When ZrNi₄Al₂ (space group P2₁/m, no. 11) is calculated with r²SCAN, the intensity reflection coefficient at 450 nm is 50 %, the intensity reflection coefficient at 550 nm is 49 %, the intensity reflection coefficient at 633 nm is 54 % and the intensity reflection coefficient at 650 nm is 55 %.

Experiment gives NiPt (P4/mmm) a formation enthalpy of -19 kJ/mol, or -0.096 eV/atom (298 K, calorimetry). When NiPt (space group Cmcm) is calculated with r²SCAN, the heat of formation is -0.04 eV atom⁻¹.